orthorhombic NiGe, under biaxial strain of -2.4% in the (100) plane by PBEsol => calculated band gap 0.00 eV
ordered AlP0.5Sb0.5 (P-4m2) by r2SCAN+D3(BJ) => volume 24.3 Å³ per atom
MnFePtNi9 (P4mm) by SevenNet-0 (machine-learned potential) => shear modulus (Hill average) 59.66 GPa, Young's modulus (Hill average) 162.8 GPa, elastic constant C11 246.0 GPa, elastic constant C12 174.0 GPa, elastic constant C13 178.1 GPa, elastic constant C33 241.6 GPa
GaAlNP (P3m1), under biaxial strain of +0.8% in the (0001) plane by r2SCAN (remark: without LO-TO splitting) => top optical phonon 715 cm⁻¹
Fe2CoNi3B6 (Amm2), under biaxial strain of -0.75% in the (010) plane by PBEsol => calculated band gap 0.00 eV
ordered Hf0.6Zr0.2Ti0.2N (Imm2), under biaxial strain of +0.75% in the (001) plane by SevenNet-l3i5 (machine-learned potential) => volume 11.6 Å³ per atom
ScB7N8 (Cm) by PBE+D3(BJ) (remark: doubtful) => mean electron mass 3.42 electron masses
wurtzite Si0.5Ge0.5 by r2SCAN+SOC (remark: doubtful: it includes the strain energy of another functional's geometry) => energy of formation 0.03 eV per atom
BaSr2Ti3O9 (P-3m1), under biaxial strain of +0.5% in the (0001) plane by PBEsol => hole mass (harmonic mean over directions) 1.131 m_e, energy relative to the unstrained cell 0.601 meV/atom, mean in-plane stress, positive in tension 1.861 GPa
GeSb2Se4, sheet by LDA (remark: doubtful) => work function 5.86 eV
SrSc2ZrO6 (R32) by rigid-ion Morse (force field) => volume 12.8 Å³ per atom
ordered W0.5Mo0.5SSe (Pm), under biaxial strain of +3% in the (001) plane by GW (G0W0 from PBE) => calculated smallest direct gap 1.830 eV [expt.: W0.5Mo0.5SSe (alloy, P63/mmc): optical gap 1.74 eV (nanostructure, UV-Vis absorbance)]
Bi2O2Se (I4/mmm), -1.5% [001] uniaxial strain by PBEsol => lowest optical phonon at the zone centre (negative if imaginary) 56.64 cm⁻¹
ordered InGa0.5Al0.5O3 (Cm), under +4.5% shear between [100] and [010] by optB88-vdW => energy relative to the unstrained cell 3.568 meV/atom, shear stress 2.087 GPa
P2Te2Se, sheet by PBEsol => mean distance to the nearest neighbour 2.685 Å, height between the outermost atoms 6.258 Å, lattice constant a 3.780 Å, mean distance from the P site to its 6 nearest neighbours 2.685 Å
B2 LiAg by PBE (remark: without LO-TO splitting) => top optical phonon 312 cm⁻¹